When NaCl-type tin(II) telluride is calculated with SevenNet-0 (machine-learned potential), the volume is 32.9 Å³ per atom. As measured, it has a volume of 31.11 Å³/atom (diffraction).
When hexagonal vanadium diboride is calculated with HSE06, the density of states within about 0.4 eV of the Fermi level is 0.287 states/eV per atom.
We ran r²SCAN-L on ordered Hf0.5Ti0.5Ag (Pmm2) ((3+3) SL) (remark: doubtful: it includes the strain energy of another functional's geometry) and found that its formation energy is -0.03 eV per atom.
We ran MACE-MPA-0 (machine-learned potential) on YLu (P-3m1) ((2+2) SL) and found that its volume is 30.6 Å³ per atom.
When TiCo2CuAlGa (Pmm2) (1 + 1 superlattice) is calculated with PET-OMat-S (machine-learned potential), the volume is 12.8 Å³ per atom.
We ran PBEsol on ordered Ti2Al0.5Ga0.5O (P-3m1) ((2+2) SL) and found that its formation energy is -1.57 eV per atom.
When ordered BaMg2Zn0.5Cd0.5Au (P4mm) ((2+2) SL) is calculated with SevenNet-0 (machine-learned potential) (remark: doubtful: it relaxed to a cell whose proportions differ from the given one's by over 8%), the volume is 27.4 Å³ per atom.
We ran PET-OMAD-S+D3(BJ) (machine-learned potential) on a two-dimensional crystal of nickel dioxide (two monolayers in the same orientation, oxygen above nickel) and found that its binding energy of the two layers is 0.402 J/m².
We ran vdW-DF-C09 on LaCuHgAu (C2/m) ((2+2) SL) and found that its density of states within about 0.4 eV of the Fermi level is 0.582 states/eV per atom.
When LaRuIrAsSi (P4mm) ((2+2) SL) is calculated with PBEsol, the density of states within about 0.4 eV of the Fermi level is 0.484 states/eV per atom.
When HfTaSi (Ima2) is calculated with LDA, the density of states within about 0.4 eV of the Fermi level is 0.525 states/eV per atom.
We ran HSE06 on bismuth(III) oxide (P-3m1) and found that its bulk modulus is 131 GPa. Measurements on Bi2O3 (alpha, monoclinic, P21/c) find a bulk modulus of 85.4 GPa (powder, 300 K, high-pressure synchrotron XRD).
When Pd3Cu2Sb (Cmmm) is calculated with PBEsol+DMFT, the largest lasting moment of a d shell in the paramagnet is 0.000 μB, the largest instantaneous moment of a d shell is 0.666 μB and the mass enhancement of the quasiparticles is 1.017.
When TiNiPt2AlGa (Pmm2) ((1+1) SL) is calculated with SOGGA (remark: doubtful: it includes the strain energy of another functional's geometry), the formation energy is -0.68 eV per atom.
We ran r2SCAN on ordered MgSn0.5Ge0.5O3 (Amm2) ((2+2) SL) and found that its onset of strong absorption (10 per μm) is 4.761 eV, its reflectance at 589 nm is 10.44 %, its refractive index at 589 nm is 1.954, its extinction coefficient at 589 nm is 0.000, its refractive index at 193 nm is 2.184 and its extinction coefficient at 193 nm is 0.405.
When K2BiSbS2Te2 (Pm) ((3+3) SL) is calculated with MACE-MPA-0 (machine-learned potential), the formation energy is -0.66 eV per atom.
When ordered Pd2Al1.5Ga1.5 (P2/m) ((1+1) SL) is calculated with PBEsol, the density of states within about 0.4 eV of the Fermi level is 0.246 states/eV per atom.
We ran PBEsol on Ca2Pt2Zn (Immm) and found that its density of states within about 0.4 eV of the Fermi level is 0.387 states/eV per atom.
When RhAl2 (Fm-3m) is calculated with PBEsol, the formation energy is -0.64 eV per atom.
We ran r²SCAN+D3(BJ) on a two-dimensional crystal of CaMgSbI (two monolayers in the same orientation, iodine above antimony) and found that its binding energy of the two layers is 0.180 J/m².
We ran SevenNet-0 (machine-learned potential) on potassium ytterbium diselenide (P63/mmc) (remark: doubtful: it relaxed to a cell whose proportions differ from the given one's by over 8%) and found that its volume is 31.0 Å³ per atom. In experiments on KYbSe2 (R-3m), the volume is 27.68 Å³/atom (293 K, diffraction).
We ran r2SCAN on NbVC2 (Pmmm) ((3+3) SL) and found that its density of states within about 0.4 eV of the Fermi level is 0.486 states/eV per atom.
We ran HSE06 on Cs2AuCuSe2 (C2/m) and found that its formation energy is -0.88 eV per atom.
We ran r2SCAN on Mn2CoSn (F-43m) (remark: doubtful: it includes the strain energy of another functional's geometry) and found that its formation energy is 0.10 eV per atom.
We ran rev-vdW-DF2 on 1T-manganese diselenide (P-3m1) and found that its magnetic moment is 0.90 μB per atom. As measured, MnSe2 (P-3m1) has a saturation moment per atom of 1.3 μB (monolayer, film, approximate, MBE-grown on GaSe-seeded GaAs).
When AgBi (Pmma) is calculated with BLYP, the formation energy is 0.15 eV per atom.
We ran MACE-MPA-0 (machine-learned potential) on SrCaVO3 (P2/m) (1 + 1 superlattice) (remark: not the ground state) and found that its shear modulus (Hill average) is 77.20 GPa, its Young's modulus (Hill average) is 190.4 GPa, its Poisson's ratio (Hill average) is 0.233, its longitudinal speed of sound in a polycrystal is 6.987 km/s, its transverse speed of sound in a polycrystal is 4.121 km/s and its elastic Debye temperature is 566.8 K.
When TaWS4 (R3m) ((1+1) SL) is calculated with optB88-vdW, the density of states within about 0.4 eV of the Fermi level is 0.346 states/eV per atom.
We ran MS0 on LuSe2 (P4/nmm) and found that its density of states within about 0.4 eV of the Fermi level is 0.136 states/eV per atom.
We ran PBEsol on ordered ZnSe0.5S0.5 (P-4m2) ((1+1) SL) and found that its electron effective mass is 0.13 electron masses.
We ran r2SCAN on NiPdAl (P4/nbm) ((2+2) SL) and found that its formation energy is -0.40 eV per atom.
When Ti2Ru3Bi2 (R3m) is calculated with LDA (remark: doubtful: it includes the strain energy of another functional's geometry), the formation energy is -0.22 eV per atom.